DFT results

At the HSE06 level, Cs2AgAuTe2 in P-6m2 (-0.5% uniaxial strain along [0001]) shows a mean atomic volume of 37.2 Å³ per atom.
At the r2SCAN level, SnGeSi2O8 in C2/m shows a mean atomic volume of 9.2 Å³ per atom.
According to PET-OMat-S+D3(BJ) (machine-learned potential), tetragonal ordered CaS0.5Se0.5 in P4/mmm (-1.5% (001) biaxial strain) has a mean atomic volume of 23.3 Å³ per atom.
According to HSE06, tetragonal RhGe2 in I4/mcm has a mean atomic volume of 15.5 Å³ per atom.
According to HSE06, orthorhombic Ag2MgGeS2Te2 in Fmm2 has a mean atomic volume of 27.0 Å³ per atom.
At the r2SCAN+D3(BJ) level, 3R-Lu2CCl2 (at 1.5 GPa) shows a mean atomic volume of 19.4 Å³ per atom.
At the PET-OMAD-S (machine-learned potential) level, tetragonal CaAlSb in I4/mmm shows a mean atomic volume of 24.3 Å³ per atom.
At the r2SCANh level, rhombohedral MoCl3 (molybdenum trichloride) in R-3c shows a mean atomic volume of 22.6 Å³ per atom. Measurements on MoCl3 (C2/c) find a volume of 22.32 Å³/atom (diffraction).
At the HSE06 level, tetragonal ZnHfBi in P4/nmm shows a mean atomic volume of 22.5 Å³ per atom.
According to PBEsol, monoclinic K2Li4LaAcAs4 in C2/m has a mean atomic volume of 24.6 Å³ per atom.
According to HSE06, monoclinic ordered Cd0.5Zn0.5Se in Cm has a mean atomic volume of 25.9 Å³ per atom.
According to PBEsol, monoclinic PtAu3 in C2/m (-1.2% (001) biaxial strain) has a mean atomic volume of 16.4 Å³ per atom.
According to PET-OMat-S (machine-learned potential), monoclinic MoIr5 in P2/m has a mean atomic volume of 14.6 Å³ per atom.
According to PBEsol+D3, α-magnesium antimonide (uniaxially strained by +1% along [0001]) has a mean atomic volume of 25.2 Å³ per atom. When unstrained Mg3Sb2 (P-3m1) is measured, the volume is 26.18 Å³/atom (diffraction).
According to optPBE-vdW, Ge3Sb2Se2Te4 in R3m has a mean atomic volume of 29.8 Å³ per atom.
At the HSE06 level, orthorhombic Hf4Nb4ZnIn in Cmmm shows a mean atomic volume of 19.7 Å³ per atom.